At the RPBE level, copper sulfate (CuSO4) (Pnma, orthorhombic) (remark: it relaxed far from the starting structure) shows a static dielectric constant of 10.5. Experimentally, it has a static permittivity of 10.3 (298 K, at 60 MHz).
According to HSE06+D3, full-Heusler Ni2HfSn has a volume of 14.5 Å³ per atom. Experimentally, it has a volume of 15.19 Å³/atom (diffraction).
According to BLYP, calcium hexaboride (CaB6) (Pm-3m, cubic) has an elastic constant C33 of 418 GPa, an elastic constant C44 of 42.1 GPa and an elastic constant C66 of 42.1 GPa.
At the RPBE level, K3GdF6 (P21/c) shows a highest phonon at Γ with LO-TO splitting of 418 cm⁻¹.
At the r2SCAN-L level, orthorhombic zinc germanium nitride shows a formation energy of -0.27 eV per atom.
According to HSE06, L12 ScPt3 has a lattice constant a of 3.970 Å. In experiments on it, a = 3.958 Å (ordered Cu3Au type).
According to vdW-DF2, lutetium nickel borocarbide (LuNi2B2C) (I4/mmm, tetragonal) has an isotropic shear modulus of 65.0 GPa, an isotropic Young's modulus of 172 GPa, an isotropic Poisson's ratio of 0.323, an elastic constant C11 of 241 GPa, an elastic constant C12 of 132 GPa and an elastic constant C13 of 110 GPa. In the lab, it shows a C11 of 293.9 GPa (77 K, ultrasonic phase method) and a C12 of 163.4 GPa (77 K, ultrasonic phase method).
According to RPBE, LaIr3 (R-3m, rhombohedral) has a formation energy of -0.52 eV per atom.
According to r2SCAN+D3, KNb3O8 (Cmcm) has a highest phonon at Γ with LO-TO splitting of 1007 cm⁻¹.
According to r2SCAN-L, zinc-blende GaSb (F-43m) has a volume of 29.1 Å³ per atom.
According to r2SCAN+D4, Ru2VSi (Fm-3m) has a lattice constant a of 5.884 Å.
According to LDA, AgAsSe2 (R-3m) has a formation energy of -0.08 eV per atom. In the lab, AgAsSe2 (phase not stated) shows a formation enthalpy of -54.4 kJ/mol, or -0.141 eV/atom (298 K, EMF).
At the BLYP level, InPS4 (I-4, tetragonal) shows a lattice constant a of 6.065 Å and a lattice constant c of 9.395 Å. Experiment gives it a = 5.6 Å (tetragonal).
According to PBEsol, scheelite-type SrMoO4 (I41/a) has a volume of 14.4 Å³ per atom. Measurements on it find a volume of 14.55 Å³/atom (diffraction).
At the r2SCAN+rVV10 level, berthierite (FeSb2S4) (Pnma, orthorhombic) shows a theoretical band gap of 0.61 eV.
According to vdW-DF-cx, cubanite (CuFe2S3) (Pnma) has a lattice constant a of 6.173 Å, a lattice constant b of 10.755 Å and a lattice constant c of 6.225 Å. Measurements on it find a = 6.23, b = 11.12, c = 6.46 Å (diffraction, on the paper's own axes).
At the HSE06 level, cubic Laves phase YFe2 shows a spin moment of Y of 0.70 μB and a spin moment of Fe of 3.02 μB. When YFe2 (Fd-3m) is measured, the ordered moment is 1.77 μB (cubic, for Fe, from net magnetization and neutron Y moment).
According to HSE06, cesium dihydrogen phosphate (CsH2PO4) (P2_1/m, monoclinic) has a theoretical least direct gap of 7.01 eV.
According to vdW-DF3-opt2, Ag5IO6 (R-3c) has a lattice constant a of 5.894 Å and a lattice constant c of 32.731 Å. When it is measured, a = 5.937, c = 32.147 Å (diffraction).
According to SCAN, antifluorite sodium sulfide (Fm-3m, cubic) has a lattice constant a of 6.466 Å. When it is measured, a = 6.537 Å (anti-fluorite, 298 K).
At the RPBE level, chalcopyrite copper iron sulfide shows a lattice constant a of 5.338 Å and a lattice constant c of 10.537 Å. When CuFeS2 (I-42d) is measured, a = 5.29 Å (chalcopyrite, 298 K).
At the AM05 level, antifluorite sodium selenide shows a formation energy of -1.02 eV per atom. Experimentally, it has a formation enthalpy of -343 kJ/mol (cubic, 298 K).
According to HSE06, inverse spinel nickel ferrite (Imma, orthorhombic) has a highest phonon at Γ with LO-TO splitting of 716 cm⁻¹.
According to HSEsol, zabuyelite (Li2CO3) (C2/c) (remark: of the electrons alone, at long wavelengths) has a refractive index of 1.52 and a birefringence of 0.137. As measured, it has a refractive index of 1.43 (monoclinic, at 589 nm, lower of two listed values).